- mullite-type Al4Bi2O9: PBE lattice constant a 7.799 Å, lattice constant b 8.242 Å, lattice constant c 5.766 Å [observed: a = 7.712, b = 8.112, c = 5.708 Å (diffraction, on the paper's own axes)]